Computed values

We ran r2SCAN meta-GGA on Pb2Sm2O7 (space group Fd-3m) and found that its volume per atom is 14.3 A^3/atom.
We ran r2SCAN meta-GGA on tetragonal NiSi5P4 (space group I-4) and found that its volume per atom is 17.9 A^3/atom.
When EuTaN2 (space group R-3m) is calculated with derived from r²SCAN and from harmonic phonons (PBEsol), the volumetric heat capacity at 298 K (PBEsol, harmonic approximation) is 2.62 MJ/(m³·K).
We ran r2SCAN meta-GGA on orthorhombic Mg5Ga3Sn (space group Amm2) and found that its spectrally averaged (700–1350 nm) volume-normalised absorption of a small nanosphere in water is 2.8 μm² per μm³ and its spectrally averaged (400–700 nm) volume-normalised absorption of a small nanosphere in water is 8.6 μm² per μm³.
In experiments on TiRh (P4/mmm), the volume is 14.95 Å³/atom (diffraction). When orthorhombic TiRh (space group Cmcm) is calculated with r2SCAN meta-GGA, the volume per atom is 15.1 A^3/atom.
When tetragonal CaAu2Si2 (space group I4/mmm) is calculated with r2SCAN meta-GGA, the formation energy is -0.51 eV per atom.
When rhombohedral Hf3N (space group R-3c) is calculated with phonons alone in PBEsol, at 300 K, the electron λ_mfp(300 K) is 2.8 nm.
When tetragonal Sc4Sn2Ge (space group I-42d) is calculated with r2SCAN meta-GGA, the volume per atom is 22.6 A^3/atom.
When Mg6HfO8 (space group Fm-3m) is calculated with r2SCAN meta-GGA, the D_calc is 4.78 g/cc, the energy above the convex hull of competing phases is 120 meV per atom and the cohesive energy per atom is 5.64 eV per atom.
When tetragonal RbKNa (space group P4/nmm) is calculated with vdW-DF3-opt2, the volume per atom is 65.7 A^3/atom.
In experiments on Mg2NF (I41/amd), the volume is 11.00 Å³/atom (diffraction). We ran HSE06 hybrid DFT on L-Mg2NF and found that its volume per atom is 10.9 A^3/atom.
We ran r²SCAN+rVV10 on orthorhombic V3RhH (space group Amm2) and found that its maximum zone-center phonon frequency without the nonanalytic correction is 1542 cm⁻¹, its lowest optical phonon frequency is 147 cm⁻¹ and its ν(H) for oscillation in unison with its own images is 1423 cm⁻¹.